How well do first-principles methods describe Cu2P8Se3Br2 (Pbcm)?

### Volume
| source | value | notes |
|---|---|---|
| r2SCAN+rVV10 | 24.05 Å³/atom | calculated |
| expt. | 24.20 Å³/atom | diffraction |